Simulation summary

With r2SCAN+rVV10, we obtain for TlOs2O2Cl6 (C2/m, monoclinic) an atomic volume of 20.6 Å^3/atom.

Calculations on BaVSe3 (Cmc21, orthorhombic) with r2SCAN+rVV10 yield an atomic volume of 25.0 Å^3/atom. As measured, BaVSe3 (P63/mmc) has a volume of 24.87 Å³/atom (diffraction).

Calculations on CaAgZn (C2/m, monoclinic) with r2SCAN yield an atomic volume of 21.8 Å^3/atom.

Calculations on FePt4 (C2, monoclinic) with r2SCAN yield an atomic volume of 14.9 Å^3/atom.

With r2SCAN+rVV10, we obtain for La7SnCl12 (R-3) an atomic volume of 29.6 Å^3/atom.

With r2SCAN, we obtain for Na2Ag2NpSe4 (C2/m) an atomic volume of 24.6 Å^3/atom.

Calculations on ZrFeAl4 (Pmma, orthorhombic) with r2SCAN yield an atomic volume of 15.8 Å^3/atom.

With r2SCAN, we obtain for WRu5 (P-62m, hexagonal) an atomic volume of 13.9 Å^3/atom.

With r2SCAN, we obtain for WPd6Pt (Amm2, orthorhombic) an atomic volume of 14.9 Å^3/atom.

Calculations on SrAg2S2 (I41/amd, tetragonal) with r2SCAN yield an atomic volume of 23.9 Å^3/atom.

With r2SCAN, we obtain for K2EuSi4O10F (P21/m, monoclinic) an atomic volume of 15.1 Å^3/atom.

Calculations on Na2Cu2F5 (C2/m) with r2SCAN yield an atomic volume of 12.7 Å^3/atom.

With r2SCAN, we obtain for Ni7P4 (P-6m2) an atomic volume of 11.3 Å^3/atom.

With r2SCAN+rVV10, we obtain for K6O2S (C2/m) an atomic volume of 30.7 Å^3/atom.

Calculations on C16H13ClINO (P-1, triclinic) with r2SCAN+rVV10 yield an atomic volume of 10.9 Å^3/atom.

Calculations on Sc6PSe2S3 (C2/m, monoclinic) with r2SCAN yield an atomic volume of 18.8 Å^3/atom.

Calculations on La2Pd6Al (P-3m1, trigonal) with r2SCAN yield an atomic volume of 19.0 Å^3/atom.

Calculations on CuScCl4 (C2/c, monoclinic) with r2SCAN+rVV10 yield an atomic volume of 23.1 Å^3/atom.

With r2SCAN, we obtain for Ra2PuTiO6 (Fm-3m, cubic) an atomic volume of 15.1 Å^3/atom.

Calculations on LaZrFe10 (Pmmm, orthorhombic) with r2SCAN yield an atomic volume of 14.8 Å^3/atom.

Calculations on CaAuO2 (C2/m, monoclinic) with r2SCAN yield an atomic volume of 14.1 Å^3/atom.

With r2SCAN+rVV10, we obtain for Fr2LiGdI6 (Fm-3m, cubic) an atomic volume of 42.5 Å^3/atom.

With r2SCAN, we obtain for LuThPd2 (Amm2, orthorhombic) an atomic volume of 22.7 Å^3/atom.

With r2SCAN, we obtain for Ba4SrGaAl5 (P-6m2, hexagonal) an atomic volume of 31.4 Å^3/atom.